DFT results

With r2SCAN+U, we obtain for triclinic Gd₂Ni(SO₄)₂(TeO₃)₂ (No. 2) a shear modulus of 27 GPa and a Young's modulus of 69 GPa.
Calculations on cubic SiAs₄S₈ (No. 216) with r2SCAN+rVV10 yield an electron mass in the lightest direction of 0.36 mₑ, an electron mass in the heaviest direction of 0.36 mₑ, an electrons' distance to the next band at their edge of 1.03 eV, an electrons' least distance to the next band, among the states near their edge of 0.93 eV, a distance from the electrons' edge to the other spin's of 0.00 eV and a hole mass in the lightest direction of 0.64 mₑ.
With PBEsol+DMFT at 600 K with a fixed double counting, we obtain for hexagonal HfZrMn₄ (No. 186) a magnetic ions' share of the states at the poorer edge of the gap by DMFT, taken as 0 if there is no gap or a wide band sets it of 0.00 %.
With DD-r2SCANH with spin-orbit coupling, we obtain for α-BaZn2As2 (Pnma) an excess of the least direct gap over the band gap by DD-r2SCANH of 0.00 eV.
With r2SCAN, we obtain for quadruple perovskite Cu₃Mn₄ThO₁₂ a density of 7.02 g/cm³, an energy above competing phases of 9 meV/atom, a cohesive energy of 5.23 eV/atom and a states at Fermi level of 0.21 per eV per atom.
With r2SCAN, we obtain for a (111)-oriented surface of orthorhombic YAu₃Ga₂ (No. 62) a work function of 4.2 eV.
Calculations on tetragonal MgBeSi₂P₄ (No. 82) with LAK yield a magnetic moment of 0.0 μB/atom.
Calculations on hexagonal Mn₅Si₃ (double counting: fixed, kelvin: 600) with r2SCAN+DMFT at 600 K with a fixed double counting yield a magnetic ions' share of the states at the poorer edge of the gap by DMFT, taken as 0 if there is no gap or a wide band sets it of 0.00 %.
With r2SCAN, we obtain for the (100) surface of RbKS (Pnma) a surface energy of 0.3 J/m2.
Calculations on LaPS3 (Pna21) with r2SCAN yield a volume of 23 Å³/atom.
Calculations on tetragonal TiAg₃ (No. 129) (pH: 7) with a Pourbaix diagram (r2SCAN, with tabulated energies of ions and oxides) yield a driving force to decompose in water at pH 7 and 1.23 V of 2.56 eV per atom, a share of its atoms other than O and H that dissolve or leave as gas at pH 7 and 1.23 V of 75 % and a volume of the solids with oxygen that it turns into at pH 7 and 1.23 V, over its own of 0.5.
With r2SCAN, we obtain for BaSbF5 (Pbcm) a formation energy of -3.3 eV/atom.